Within DFT-PBEsol, rutile germanium dioxide (initially in the rutile phase) is found to have a Hill-averaged shear modulus G_H of 131.1 GPa, a Young's modulus E in the Hill approximation of 330.3 GPa, a single-crystal elastic constant C11 of 289.5 GPa, a single-crystal elastic constant C12 of 172.3 GPa and a single-crystal elastic constant C13 of 167.6 GPa. In the lab, it shows a shear modulus of 150 GPa (tetragonal, isotropic average), a Young's modulus of 378 GPa (tetragonal, isotropic average), a C11 of 337.2 GPa (rutile structure, 298 K), a C12 of 188.2 GPa (rutile structure, 298 K) and a C13 of 187.4 GPa (rutile structure, 298 K).
Within DFT-PBEsol, CrB-type ScSi (Cmcm) is found to have a V/N of 17.6 Å³ per atom.
GeSi3 (#156) (-1% uniaxial strain parallel to [0001]) was studied in DFT-PBEsol, where its compression modulus equals 90 GPa.
cubic boron arsenide was studied in PBE+D3, where its V/N equals 13.7 Å³ per atom. Experiment gives it a volume of 13.63 Å³/atom (diffraction).